First-principles data

Within r2SCAN, CdZn4O5 [Cmc21] is found to have a computed energy gap of 0.89 eV.
Ne63Cu [Fm-3m] was studied in HSE06, where its computed energy gap equals 1.83 eV.
Within HSE06, CuAlTeSe [I212121] is found to have a computed energy gap of 1.88 eV.
ordered Hf0.75Ti0.25C [R-3m] was studied in r2SCAN, where its computed energy gap equals 0.00 eV.
MgScAlO4 [P2/m] was studied in r²SCAN+rVV10, where its computed energy gap equals 4.78 eV.
Within an optimally tuned hybrid with spin-orbit coupling, Cu2InBSe4 [I-4] is found to have a computed energy gap of 1.80 eV.
Ba3Mg8V(PO4)8 [P-3] was studied in r²SCAN0, where its computed energy gap equals 4.70 eV.
Ag2ZnGeTe4 [I-4] was studied in r2SCAN, where its computed energy gap equals 0.41 eV.
Ca7PdSn16O32 [Cm] was studied in r2SCAN, where its computed energy gap equals 1.05 eV.
InAsSe [Pnma] was studied in r²SCANh, where its computed energy gap equals 1.41 eV.
Within r2SCAN, La3Au3Sb4 [I-43d] is found to have a computed energy gap of 0.76 eV. In experiments on La3Au3Sb4 (I-43d), the band gap is 0.15 eV (polycrystal, optical reflectivity).
Within r²SCAN+rVV10, CdAl2Se4 [Fd-3m] is found to have a computed energy gap of 2.09 eV. When CdAl2Se4 (I-4) is measured, the band gap is 3.07 eV (single crystal, 85 K, transmittance and reflectance).
Within HSE06, BiScS3 [R3c] is found to have a computed energy gap of 2.44 eV.
KZr12Te16 [P-1] was studied in r2SCAN, where its computed energy gap equals 0.00 eV.
Within r²SCAN+D4, Ta3Te4Se2 [C2/m] is found to have a computed energy gap of 0.00 eV.
Within HSE06, zinc-blende InAs [F-43m] is found to have a computed energy gap of 0.43 eV. In experiments on it, the band gap is 0.36 eV (cubic, 300 K).
Y4Sb3Se [Cmmm] was studied in r2SCAN, where its computed energy gap equals 0.00 eV.
Zr7TcO16 [P1] was studied in HSE06, where its computed energy gap equals 3.54 eV.
Ag2HgSnTeSe3 [Cm] was studied in HSE06, where its computed energy gap equals 0.26 eV.
Fe2VSe4 [C2/m] was studied in r2SCAN, where its computed energy gap equals 0.00 eV.
Mg8Sc15IrO32 [R-3m] was studied in r²SCAN0, where its computed energy gap equals 5.37 eV.
AgHg2AlS4 [I-42m] was studied in G0W0 with spin-orbit coupling, where its computed energy gap equals 1.63 eV.
Within r2SCAN, delafossite CuGaO2 [R-3m] is found to have a computed energy gap of 1.27 eV. In the lab, CuGaO2 (R-3m) shows a band gap of 2.55 eV (powder, optical absorption).
Within HSE06, Pb3UO6 [Pnma] is found to have a computed energy gap of 2.85 eV.